Calculated properties

Crystal, Symmetry, Case, experiment, Functional, Remark, Result
triclinic ordered Cd0.25Hg0.25Zn0.5Se, P1, "Ga dopant on a Zn site (site 2 of 2), 1/8 substitution", -, LDA, -, substitution energy 0.9 eV
tetragonal europium hydride bromide, P4/nmm, "Na dopant on a Eu site, doped with 25% sodium", -, PBEsol, -, lattice parameter along the a axis 4.011 Å; lattice parameter c 7.013 Å; average of the 4 shortest interatomic distances from the doping site 2.503 Å; change in cell volume per atom -2.873 %
L12 PtNi3, -, -, -, LDA, -, calculated bandgap energy 0.0 eV
Pb5Sn2Se6Te, P1, -, -, PBEsol, -, lattice parameter along the a axis 4.318 Å; length of lattice vector b 7.487 Å; lattice parameter c 12.94 Å
monoclinic ferrous niobate (010), C2/m, 3.7 Å thick film, "bulk FeNb2O6 (columbite, Pbcn): band gap 2.08 eV (Fe2+ to Nb5+ charge transfer)", HSEsol, -, calculated bandgap energy 2.4 eV
monoclinic Mg-Sc-Zr compound Mg3ScZr2, C2/m, "Hf dopant on a Zr site (next to 3 Mg, 3 Sc and 6 Zr), 1/12 substitution", -, HISS, -, electronic density of states near the Fermi level (within about 0.4 eV) 0.709 states/eV per atom
monoclinic yttrium gallium iodide YGaI4, C2/m, "two-dimensional structure, 1-layer slab", -, TASK, doubtful, electron band mass 0.80 m_e
monoclinic W-Mo compound W7Mo5 (100), C2/m, 13.3 Å thick film, -, PBEsol, -, work function φ 4.7 eV
Ta2Si, I4/mcm, "Bi substituting for Si, 1 in 8", -, optB88-vdW, -, electronic density of states near the Fermi level (within about 0.4 eV) 0.632 states/eV per atom
monoclinic zirconium(IV) molybdate, C2/m, "Sc dopant on a Zr site, 1/4 substitution", -, rVV10, "doubtful: the cells may differ in a second way, such as a distortion that only some of them made, so their differences needn't come from the stated change", calculated maximum bandgap in the neighbourhood of the Fermi energy 3.104 eV; calculated HOMO-LUMO energy gap ΔEHL 0.000 eV
orthorhombic W-Ta-Mo-Al compound W3TaMo2Al2, Pmm2, -, -, PET-OMAD-S (machine-learned potential), -, formation energy per atom -0.1 eV per atom
tetragonal Fe-Ir-Pt compound FeIrPt6 (100), I4/mmm, 7.7 Å thick film, -, HISS, -, electronic density of states near the Fermi level (within about 0.2 eV) 0.411 states/eV per atom; DOS spin polarization near EF -29.15 %; max. atomic spin moment ms 3.821 μB
cubic Mg-Ni-Ga compound Mg3Ni2Ga, Fd-3m, "neutral missing Ga atom, 24-atom simulation cell", -, HSE06, -, electronic density of states near the Fermi level (within about 0.4 eV) 0.403 states/eV per atom
monoclinic copper germanium selenide, Cm, "Co dopant on a Ge site, 1/5 substitution", -, PBEsol, -, electronic density of states near the Fermi level (within about 0.4 eV) 0.312 states/eV per atom; DOS spin polarization near EF 4.73 %; total magnetization of the cell 1.871 μB; max. atomic spin moment ms 1.515 μB
monoclinic Ir-Rh-Co compound Ir5RhCo8, C2, -, -, r2SCAN, doubtful, formation energy per atom 0.0 eV per atom
Nb4WC2N3, P-6m2, "neutral Nb-on-W antisite, 40-atom cell, from the pure elements", -, r2SCAN, -, E_form -2.0 eV
Al2BP2As, I-4m2, "(100) surface, 7.3 Å film", -, HSEsol, -, ionization potential (IP) 5.4 eV
monoclinic Y6Zn3SiGe2, C2/m, -, -, r2SCAN, -, mean bond length at the Si site for 8-fold coordination 3.063 Å; mean bond length at the Ge site for 8-fold coordination 3.074 Å
hexagonal vanadium silver gallium carbide V4AgGaC2 (11-20), P-6m2, 7.2 Å thick film, -, HSE12, doubtful: it includes the strain energy of another functional's geometry, surface formation energy 2.7 J/m^2
orthorhombic SrAg2GeS4 (001), I222, 7.6 Å thick film, -, HSE06, -, mean nearest-neighbor separation 2.407 Å; geometric slab thickness excluding atomic radii 6.538 Å; shortest interatomic contact 2.221 Å
RbSO4F, P-1, -, -, r²SCAN+rVV10, -, calculated maximum bandgap in the neighbourhood of the Fermi energy 3.532 eV; calculated HOMO-LUMO energy gap ΔEHL 3.532 eV
ScIn2AlGaN5, Cm, -, -, HSE06, -, Debye temperature from elastic constants 502.8 K
rhombohedral hafnium titanium carbide Hf6TiC7, R-3m, "neutral H interstitial, 42-atom cell, chemical potentials of the pure elements", -, PET-OMat-S (machine-learned potential), -, E_form 0.4 eV
Ta2GaC MAX phase, P63/mmc, -, -, r2SCAN, -, electronic density of states near the Fermi level (within about 0.4 eV) 0.337 states/eV per atom
monoclinic titanium vanadium oxide Ti2VO5, C2/c, "Hf dopant on a Ti site, 1/8 substitution", -, r²SCAN+rVV10, doubtful: it includes the strain energy of another functional's geometry, substitution energy -0.8 eV
monoclinic niobium tungsten chromium nitride NbWCrN3, Cm, "neutral missing Cr atom, 24-atom cell, chemical potentials of the pure elements", -, HSE06, doubtful: it includes the strain energy of another functional's geometry, E_form 1.2 eV
tetragonal Zr-Ta compound ZrTa4, I4/m, "Sc dopant on a Ta site, 1/20 substitution", -, HSE06, -, substitution energy 0.5 eV
PdCuAl2, Fm-3m, "(110) surface, 6.4 Å film", -, HSE06, doubtful, electronic density of states near the Fermi level (within about 0.2 eV) 0.294 states/eV per atom
cubic Mg-Ru-Ni-Al compound MgRuNiAl (110), F-43m, 12.6 Å thick film, -, HSE12, doubtful, electronic density of states near the Fermi level (within about 0.2 eV) 0.307 states/eV per atom
tetragonal magnesium zinc oxide MgZn2O3, I4/mmm, -, "MgZn2O3 (alloy, P63mc): band gap 3.99 eV (film, optical transmission)", M08-SO, -, calculated maximum bandgap in the neighbourhood of the Fermi energy 6.757 eV; calculated HOMO-LUMO energy gap ΔEHL 6.757 eV
Heusler MnFe2Al, Fm-3m, "Pt substituting for Al, 25% Pt", -, PBEsol, not the ground state, lattice parameter along the a axis 5.635 Å; average of the 8 shortest interatomic distances from the doping site 2.481 Å; change in cell volume per atom 1.891 %
tetragonal tantalum cobalt phosphide Ta4CoP, I422, "As dopant on a P site, 1/4 substitution", -, PET-OMat-S (machine-learned potential), -, substitution energy 1.3 eV